Calculations on MnFe2Co (space group Immm) with PBE yield a calculated energy band gap of 0.00 eV.
With LDA, we obtain for CoIn (space group #221) a magnetization M of 0.10 Bohr magnetons per atom.
Calculations on Ni₄Au₂Fe (space group #166) with EAM (force field) yield a lowest optical-branch frequency at the BZ center (negative for an imaginary mode) of 33.60 cm⁻¹.
Calculations on cubic SrZrO3 (space group Pm-3m) with MACE-MPA-0 (machine-learned potential) yield a cell volume per atom of 14.8 Å^3/atom. Experiment gives SrZrO3 (Pnma) a volume of 13.79 Å³/atom (diffraction).